Experimentally, unstrained PbCl2 (orthorhombic, Pnma) has a band gap of 4.86 eV (5 K, from n=1 and n=2 excitons, assumed hydrogenic, exciton series).
Task: estimate the r²SCAN result for cotunnite (PbCl2) in Pnma, #62 ((010) biaxial strain, ε = +2.25%).
Answer: computed smallest valence-to-conduction band gap at the same k-point 4.422 eV

Task: estimate the GGA-PBE result for NbTaLi2O6 in R3, #146 (uniaxial ε_[1-100] = +4.5%, ε⊥ = 0).
Answer: computed smallest valence-to-conduction band gap at the same k-point 3.243 eV

Q: What does PBE0 give for Si2GeSn in Pmm2, #25 ((001) biaxial strain, ε = -0.8%) (remark: doubtful: the step to a band edge, which was taken from another method's bands, may not hold here)?
A: The computed smallest valence-to-conduction band gap at the same k-point is 1.553 eV.

Task: estimate the GGA-PBEsol result for Y2ScInN4 in Cm (-2% biaxial strain in the (001) plane).
Answer: computed smallest valence-to-conduction band gap at the same k-point 1.347 eV

In experiments on GaP (P63mc), the band gap is 2.19 eV (nanostructure, film, 10 K, photoluminescence excitation).
Q: What does r²SCAN give for wurtzite GaP?
A: The computed smallest valence-to-conduction band gap at the same k-point is 1.743 eV.

Q: What does rVV10 give for Sn5Ge3O8 in P4mm, #99 (ordered P4mm structure with 17% unlike-atom pairs)?
A: The computed smallest valence-to-conduction band gap at the same k-point is 0.714 eV.

Task: estimate the r²SCAN result for Al5GaP6 in Cm, #8 (-2.4% axial strain in the [010] direction).
Answer: computed smallest valence-to-conduction band gap at the same k-point 1.925 eV

Task: estimate the HSE result for TiZrSr2O6 in Amm2, #38.
Answer: computed smallest valence-to-conduction band gap at the same k-point 4.870 eV

In experiments on unstrained TiBaO3 (P4mm), the smallest direct gap is 3.05 eV (298 K, optical absorption).
Task: estimate the DFT-LDA result for rhombohedral TiBaO3 ((0001) biaxial strain, ε = -3%).
Answer: computed smallest valence-to-conduction band gap at the same k-point 2.581 eV

Q: What does HSE06@PBE give for AlGaN2 in P3m1, #156?
A: The computed smallest valence-to-conduction band gap at the same k-point is 4.096 eV.

In experiments on Cs2O (R-3m), the smallest direct gap is 2.2 eV (powder, 4.2 K, optical absorption).
Q: What does HSE06@PBE give for anti-CdCl2-type Cs2O in R-3m?
A: The computed smallest valence-to-conduction band gap at the same k-point is 2.885 eV.

Task: estimate the DFT-LDA result for In3Ga2AlP6 in C222 (on the lattice of In3Ga2AlAs6).
Answer: computed smallest valence-to-conduction band gap at the same k-point 0.383 eV

Task: estimate the PBE+D3(BJ) result for K2NaAlF6 in Fm-3m (+1.5% biaxial strain in the (111) plane).
Answer: computed smallest valence-to-conduction band gap at the same k-point 6.750 eV

Task: estimate the HSE result for Sr2PbTi3O9 in P4/mmm (+1% biaxial strain in the (001) plane).
Answer: computed smallest valence-to-conduction band gap at the same k-point 3.444 eV

Task: estimate the DFT-LDA result for Ga2InN3 in P6_3mc, #186.
Answer: computed smallest valence-to-conduction band gap at the same k-point 0.632 eV

Experimentally, unstrained Ga2O3 (α (corundum), R-3c) has a smallest direct gap of 5.3 eV.
Q: What does HSE06@PBE give for corundum-type Ga2O3 (+1.2% axial strain in the [11-20] direction)?
A: The computed smallest valence-to-conduction band gap at the same k-point is 4.516 eV.

Q: What does HSE06@PBE give for LuYSi2O7 in C2, #5?
A: The computed smallest valence-to-conduction band gap at the same k-point is 6.686 eV.

Task: estimate the PBE0@PBE result for ZnCd2MgTe4 in Cm, #8 ((001) biaxial strain, ε∥ = +2%, ε⊥ = 0).
Answer: computed smallest valence-to-conduction band gap at the same k-point 2.208 eV

Task: estimate the HSE06@PBE result for TaAgO3 in R-3c, #167 (+3% axial strain in the [1-100] direction).
Answer: computed smallest valence-to-conduction band gap at the same k-point 3.850 eV

Q: What does GGA-PBE give for NbAlBa2O6 in P4/mmm, #123?
A: The computed smallest valence-to-conduction band gap at the same k-point is 0.848 eV.

Task: estimate the HSE result for Ga2Al3As5 in I-4m2.
Answer: computed smallest valence-to-conduction band gap at the same k-point 1.815 eV

Q: What does HSE06@PBE give for Al5Ga3N8 in P3m1, #156 (ordered P3m1 structure with 38% unlike-atom pairs)?
A: The computed smallest valence-to-conduction band gap at the same k-point is 4.377 eV.

Q: What does HSE06@PBE give for HgPbTe2 in R3m, #160 ((0001) biaxial strain, ε = +2.4%)?
A: The computed smallest valence-to-conduction band gap at the same k-point is 1.012 eV.

As measured, SnO2 (P42/mnm) has a band gap of 3.5 eV (n-type electrode).
Q: What does HSE06@PBE give for rutile SnO2 in P4_2/mnm, #136?
A: The computed smallest valence-to-conduction band gap at the same k-point is 3.008 eV.